LDA predicts that AlN2Ti (P3m1, no. 156) has an average DOS within approximately ±0.2 eV of the Fermi level of 0.215 states/eV per atom. GGA-PBE gives TiNiSi (F-43m) (+0.8% uniaxial strain along [111]) (remark: doubtful) a ⟨ε∞⟩ of 21.71 and an orientationally averaged refractive index in the long-wavelength limit of 4.660. MACE-MPA-0 (machine-learned potential) predicts that Cu3Sn (P6_3/mmc, no. 194) has a G_Hill of 33.85 GPa, a modulus of elasticity (Hill average) of 91.72 GPa, an energy difference ΔE with respect to the Pmmn phase of 1.02 meV per atom, a Poisson's ratio (Hill) of 0.355, a polycrystalline P-wave velocity of 4.123 km/s and a speed of sound (shear waves, polycrystal) of 1.955 km/s. Experiment gives Cu3Sn (Cmcm) a Young's modulus of 108.3 GPa (polycrystal, static compression test). Experiment gives Cu3Sn (Pmmn) a shear modulus of 41.69 GPa (293 K, from Young's modulus and Poisson's ratio measured in compression). Experiment gives Cu3Sn (phase not stated) a Poisson's ratio of 0.299 (298 K). GGA-PBEsol predicts that Cs2PbS3 (Cmcm, no. 63) has a me* of 0.83 mₑ. GGA-PBE gives a sheet of In5GaSe6 an a-axis length of 6.976 Å, a mean NN distance of 2.616 Å, a vertical distance between the top and bottom atoms of 5.282 Å, a min. Se–1NN distance of 2.511 Å and a first-shell Se bond distance (max.) of 2.688 Å. GGA-PBEsol predicts that Cs2SnBrClI4 (I4mm) (+1.5% biaxial strain in the (001) plane) has a me* of 0.27 mₑ. PW91 gives 413 MAX phase AlN3Ti4 (+2% biaxial strain parallel to (0001), zero out-of-plane strain) a calculated energy band gap of 0.00 eV. As measured, unstrained AlN3Ti4 (P63/mmc) has a band gap of 0 eV (a metal, no gap). HSE06@PBE gives Sr2ZrSnO6 (P4/mmm) a calculated energy band gap of 5.07 eV. SevenNet-0 (machine-learned potential) predicts that BiCuTe2 (R-3m, no. 166) has a heat of formation of -0.11 eV atom⁻¹. In the lab, BiCuTe2 (phase not stated) shows a formation enthalpy of -61.3 kJ/mol (298 K, EMF). MACE-MPA-0 (machine-learned potential) gives AlAsInSb (P-4m2, no. 115) (remark: without LO-TO splitting) a top zone-centre optical mode of 302 1/cm. PBE+D3 gives trigonal tellurium (+3% [1-100] uniaxial strain) (remark: without LO-TO splitting) a top zone-centre optical mode of 132 1/cm. As measured, unstrained Te (P3221) has a highest zone-centre phonon of 141 cm⁻¹ (Raman at room temperature). r²SCAN gives Ag2K3O2Rb3 (P-4m2, no. 115) a calculated lowest direct band-gap energy E_dir of 0.398 eV.